We ran hybrid DFT (HSE06) on orthorhombic NbW₂CN₂ [No. 44] and found that its formation energy is -0.4 eV per atom. We ran hybrid DFT (HSE06) on ZnZrNi2 [P4/mmm] and found that its volume is 14 Å³ per atom. We ran DFT-PBEsol on NaScCdCl6 [P3] and found that its static dielectric constant is 21. We ran vdW-DF2 on cubic Au₃HfS₄ [No. 215] and found that its theoretical band gap is 0.0 eV. When tetragonal CuMgP [No. 129] is calculated with DFT-PBEsol, the elastic constant C44 is 60.19 GPa, the Poisson's ratio (Hill average) is 0.296, the longitudinal speed of sound in a polycrystal is 6.075 km/s, the transverse speed of sound in a polycrystal is 3.272 km/s and the elastic Debye temperature is 443.1 K. When monoclinic Ta₂LuLaO₈ [No. 5] is calculated with DFT (r2SCAN), the formation energy is -3.5 eV per atom. When 3R-NbSe2 [R3m] is calculated with r2SCAN+rVV10, the volume is 22 Å³ per atom. Measurements on it find a volume of 21.62 Å³/atom (diffraction). When Au2Al [P63/mmc] is calculated with DFT-PBEsol, the lowest optical phonon at the zone centre (negative if imaginary) is 46.78 cm⁻¹. When Sn3SiGe4 [Amm2] is calculated with hybrid DFT (HSE06), the formation energy is 0.1 eV per atom. When monoclinic BiSeBr [No. 11] (with the lattice vectors of BiTeBr) is calculated with rVV10, the lowest optical phonon at the zone centre (negative if imaginary) is 28.87 cm⁻¹. When orthorhombic GeSi₉C₂ [No. 25] (ε = +2.4% along [100], all other strain components zero) is calculated with GFN1-xTB (tight binding), the energy relative to the unstrained cell is 6.357 meV/atom and the uniaxial stress, positive in tension is 4.639 GPa. We ran GLLB-SC on trigonal ZnSiN₂ [No. 156] (at 6 GPa) and found that its theoretical smallest direct gap is 2.145 eV. When tetragonal Bi₄Sr₄Rb₃K [No. 107] (+3.6% biaxial strain parallel to (001)) is calculated with DFT (r2SCAN), the energy relative to the unstrained cell is 7.460 meV/atom and the mean in-plane stress, positive in tension is 0.652 GPa. When Sc4SiSe3 [I4/mmm] (+1% uniaxial strain along [100]) is calculated with hybrid DFT (HSE06), the theoretical band gap is 0.0 eV. We ran DFT-PBEsol on ZrTiNiSi3 [Amm2] and found that its formation energy is -0.6 eV per atom. When rhombohedral Sn₅InNi₆ [No. 155] is calculated with r2SCAN+rVV10, the volume is 17 Å³ per atom. When trigonal Pb₂GeSn [No. 156] (-1.6% biaxial strain parallel to (0001)) is calculated with DFT (r2SCAN), the strain normal to the (0001) plane is 0.887 %. We ran DFT-PBEsol on LiNbIrTl [F-43m] and found that its hole mass (harmonic mean over directions) is 0.264 m_e, its shear modulus (Hill average) is 58.57 GPa, its Young's modulus (Hill average) is 157.2 GPa, its elastic constant C11 is 212.8 GPa and its elastic constant C12 is 142.8 GPa. When triclinic BiIrSr₂O₆ [No. 2] is calculated with DFT (r2SCAN) (remark: not the ground state; doubtful), the density of states within about 0.2 eV of the Fermi level is 0.316 states/eV per atom, the spin polarisation near the Fermi level is -97.50 %, the shear modulus (Hill average) is 36.20 GPa, the Young's modulus (Hill average) is 99.58 GPa, the largest spin moment on one atom is 0.976 μB and the Poisson's ratio (Hill average) is 0.375. We ran AM05 on Lu2AgC [R-3m] and found that its theoretical band gap is 0.0 eV. When Ag3TiAl4 [P4/mmm] (on the lattice of Ag3CoAl4) is calculated with DFT (r2SCAN), the mean distance to the nearest neighbour is 2.708 Å and the mean distance from the Ti site to its 8 nearest neighbours is 2.715 Å. We ran HSE06+BSE on orthorhombic MgK₂H₃F [No. 71] (+1% biaxial strain parallel to (001)) and found that its binding energy of the lowest direct exciton is 0.864 eV, its energy of the lowest bright exciton is 4.133 eV and its refractive index at 589 nm with excitons is 1.876. We ran hybrid DFT (HSE06) on Pt8Ni2ZnHg [I4/mmm] and found that its formation energy is -0.3 eV per atom. We ran DFT (r2SCAN) on KLaCs2I6 [R3] and found that its theoretical smallest direct gap is 3.751 eV. When rhombohedral NiCoGe₂Si₂ [No. 166] is calculated with DFT (r2SCAN), the volume is 14 Å³ per atom. We ran Stillinger-Weber (force field) on orthorhombic Zn₅S₂Se₂Te [No. 44] and found that its volume is 23 Å³ per atom. We ran DFT (r2SCAN) on zinc-blende HgSe [F-43m] (remark: without LO-TO splitting) and found that its highest zone-center phonon is 115 cm⁻¹. In experiments on it, the highest zone-centre phonon is 133 cm⁻¹ (90 K, Raman scattering). We ran SCAN on triclinic TaAs₂ [No. 2] and found that its density of states within about 0.4 eV of the Fermi level is 0.107 states/eV per atom. When Y2IrCuC [P4/mmm] is calculated with hybrid DFT (HSE06), the lowest optical phonon at the zone centre (negative if imaginary) is 33.18 cm⁻¹. When monoclinic Pt₂AlSi₂ [No. 12] is calculated with r2SCAN+SOC, the volume is 16 Å³ per atom. When orthorhombic InZn₄La [No. 65] (with the lattice vectors of LaCu₄In) is calculated with DFT-PBEsol, the density of states within about 0.2 eV of the Fermi level is 0.277 states/eV per atom, the Drude plasma energy (mean over directions) is 4.236 eV and the resistivity times mean free path, ρλ (mean over directions) is 19.70 10⁻¹⁶ Ω m². When orthorhombic AlMoSi [No. 43] is calculated with HSE12s+SOC, the volume is 14 Å³ per atom.